β-GaS by DFT-LDA => high-frequency dielectric constant 6.78; vs experiment: electronic permittivity = 5.3 (hexagonal, along c)
chalcopyrite SnCdP<sub>2</sub> by DFT-LDA => high-frequency dielectric constant 13.5; vs experiment: electronic permittivity = 10 (chalcopyrite, 300 K, unpolarized, infrared)
Bi<sub>2</sub>O<sub>2</sub>Se [I4/mmm, #139], geometry optimized at the r²SCAN+rVV10 level by r2SCAN meta-GGA => high-frequency dielectric constant 11.0; vs experiment: electronic permittivity = 13.3 (single crystal, in the basal plane, infrared reflectivity fit)
LaPO<sub>4</sub> [P2<sub>1</sub>/c, #14] by DFT (PBEsol) => high-frequency dielectric constant 3.63